Calculated properties

When Mo2Al3 (space group Fdd2) is calculated with DFT-r2SCAN, the density is 6.059 g/cm³, the mean distance to the nearest neighbour is 2.574 Å, the lattice constant a is 9.012 Å, the lattice constant b is 12.63 Å, the lattice constant c is 5.256 Å and the mean distance from the Mo site to its 13 nearest neighbours is 2.867 Å.
When SnSc4Te7 (space group P-3m1) is calculated with r2SCAN+rVV10, the computed smallest direct gap is 0.815 eV.
When Ba2CaMgZn2Se6 (space group C2/m) is calculated with DFT-PBEsol, the electron effective mass is 0.40 electron masses.
When B3PAsSb (space group P3m1) (-0.8% uniaxial strain along [0001]) is calculated with DFT-r2SCAN, the lattice constant a is 3.445 Å, the lattice constant c is 8.391 Å, the density is 5.008 g/cm³, the mean distance to the nearest neighbour is 2.041 Å, the shortest distance from Sb to its first shell of neighbours is 2.167 Å and the longest distance from Sb to its first shell of neighbours is 2.267 Å.
When half-Heusler TiRhBi is calculated with DFT-HSE06, the computed band gap is 1.29 eV.
When AgCuGa (space group P-6m2) is calculated with DFT (LDA), the density of states within about 0.2 eV of the Fermi level is 0.277 states/eV per atom and the mean Fermi velocity is 9.525 10⁵ m/s.
When TiIrPtNi (space group Pmmm) is calculated with rMS-RPBEl, the volume is 13.5 Å³ per atom.
We ran B3LYP on Be3MgS3Se (space group P3m1) and found that its computed band gap is 4.75 eV.
In experiments on unstrained SiC (24-layer polytype, R3m), the volume is 10.37 Å³/atom (diffraction). We ran GFN1-xTB (tight binding) on 4H-SiC (+1% biaxial strain in the (10-10) plane) and found that its volume is 11.5 Å³ per atom.
We ran MGGAC on Zr2Ti3VO2 (space group Imm2) (-3.6% uniaxial strain along [010]) and found that its density of states within about 0.2 eV of the Fermi level is 0.560 states/eV per atom.
We ran SevenNet-l3i5 (machine-learned potential) on Mo2Al (space group P-3m1) and found that its elastic constant C44 is 21.96 GPa, its Poisson's ratio (Hill average) is 0.431, its longitudinal speed of sound in a polycrystal is 5.608 km/s, its transverse speed of sound in a polycrystal is 1.956 km/s and its elastic Debye temperature is 266.5 K.
We ran DFT-HSE06 on ScAl2N3 (space group Immm) and found that its computed band gap is 2.64 eV.